First-principles data

We ran r2SCAN+SOC on BaIn<sub>2</sub>Ga<sub>2</sub> in I4/mmm (under an applied pressure of 4 GPa) and found that its calculated band-gap energy is 0.00 eV.
When In<sub>4</sub>PAs<sub>2</sub>Sb in P-4m2 is calculated with DFT-LDA, the formation energy is -0.16 eV/atom.
We ran DFT-LDA on Ca<sub>3</sub>Sb<sub>2</sub> in P-3m1 and found that its V/N is 30.6 Å3/atom.
We ran PET-MAD-S 1.6 (machine-learned potential) on PbSn<sub>2</sub>SSe<sub>2</sub> in P-3m1 and found that its lowest optical phonon frequency at Γ (imaginary shown as negative) is -35.45 cm⁻¹.
When CuSnSb<sub>2</sub> in Cmmm is calculated with PET-MAD-S 1.6 (machine-learned potential), the formation energy is 0.19 eV/atom.
When ScCo2Si2 in I4/mmm is calculated with r2SCAN meta-GGA, the phonon-limited basal-plane resistivity at 300 K is 18.92 μΩ cm, the c-axis resistivity due to electron-phonon scattering at 300 K is 9.098 μΩ cm, the total EPC strength λ is 0.201 and the electronic mean free path at T = 300 K is 11.03 nm.
We ran HSE06 hybrid DFT on BaSiF<sub>6</sub> in R-3m ([0001] axis strained uniaxially by +3%) and found that its lowest optical phonon frequency at Γ (imaginary shown as negative) is 34.87 cm⁻¹.
When NbPtAl<sub>2</sub> in P4/mmm ([001] axis strained uniaxially by -0.75%) is calculated with HISS (remark: without LO-TO splitting), the ω<sub>max</sub>(Γ) is 352 cm⁻¹.
We ran r2SCAN meta-GGA on Hf2Ru in I4/mmm and found that its electron-phonon resistivity at 300 K is 25.9 μΩ cm.
When Mg2CdZnO4 in P-4m2 is calculated with r2SCAN meta-GGA, the electron effective mass is 0.29 m_e.
When Ti<sub>2</sub>HfMo<sub>2</sub> in R-3m is calculated with DFT (PBEsol), the ρ<sub>0λ</sub> within the basal plane is 11.59 10⁻¹⁶ Ω m², the ρλ along the c-axis is 7.075 10⁻¹⁶ Ω m², the Poisson's ratio (Hill) is 0.333, the polycrystalline longitudinal sound velocity is 5.080 km s⁻¹, the v<sub>t</sub> (polycrystal) is 2.542 km s⁻¹ and the Θ<sub>D</sub> (elastic) is 332.0 K.
We ran HSE06 hybrid DFT on Ag<sub>2</sub>O<sub>3</sub> in Fdd2 and found that its calculated E<sub>g</sub>^dir is 2.124 eV.
When Ti<sub>3</sub>C<sub>2</sub>N in P-3m1 is calculated with MACE-MPA-0 (machine-learned potential), the V/N is 10.0 Å3/atom.
When AuSn (P63/mmc) is measured, the volume is 22.35 Å³/atom (diffraction). We ran PET-MAD-S 1.6 (machine-learned potential) on δ-AuSn and found that its V/N is 23.0 Å3/atom.
When Hg<sub>3</sub>Zn<sub>2</sub>Se<sub>5</sub> in Imm2 is calculated with PET-MAD-S 1.6 (machine-learned potential) (remark: without LO-TO splitting), the ω<sub>max</sub>(Γ) is 211 cm⁻¹.
We ran r2SCAN meta-GGA on LuAlO<sub>3</sub> in R-3c (constrained to the LaAlO<sub>3</sub> lattice) and found that its mean nearest-neighbour (NN) spacing is 2.006 Å and its ⟨d<sub>NN</sub>⟩ (Lu site, 12-fold coordination) is 2.702 Å.